First-principles data

Br₆CdPb₂ in P3m1 | DFT (LDA) (remark: without LO-TO splitting) | top zone-centre optical mode 166 cm-1
O₃W in Pm-3m, uniaxially strained by -4.5% along [001] | SevenNet-l3i5 (machine-learned potential) (remark: without LO-TO splitting) | top zone-centre optical mode 816 cm-1
Cd₄SSe₃ in P3m1 | DFT (PBEsol) (remark: without LO-TO splitting) | top zone-centre optical mode 272 cm-1
AuInSb₂ in P-4m2 | DFT (PBEsol) (remark: without LO-TO splitting) | top zone-centre optical mode 165 cm-1
InN₂Sc in P3m1, -1% isotropic strain within the (0001) plane | DFT (r2SCAN) (remark: without LO-TO splitting) | top zone-centre optical mode 581 cm-1
Hf₂LaNaO₆ in Amm2 | SevenNet-0 (machine-learned potential) (remark: without LO-TO splitting) | top zone-centre optical mode 761 cm-1
Bi₂O₈Sr₃ in R-3m | DFT (PBEsol) (remark: without LO-TO splitting) | top zone-centre optical mode 716 cm-1
PtS2 in P-3m1 | PBE+D3(BJ) (remark: without LO-TO splitting) | top zone-centre optical mode 332 cm-1 [measured: PtS2 (P-3m1): highest zone-centre phonon 343 cm⁻¹ (film, Raman)]
BrCs₂IO₆ in Cm | DFT (PBEsol) (remark: without LO-TO splitting) | top zone-centre optical mode 784 cm-1
WMo2Pt6 in C2/m | PET-OMat-S (machine-learned potential) (remark: without LO-TO splitting) | top zone-centre optical mode 218 cm-1
tetragonal C₂La in I4/mmm | DFT (PBEsol) (remark: without LO-TO splitting) | top zone-centre optical mode 1650 cm-1
fluorite-type In₂Pt | DFT (PBE) (remark: without LO-TO splitting) | top zone-centre optical mode 129 cm-1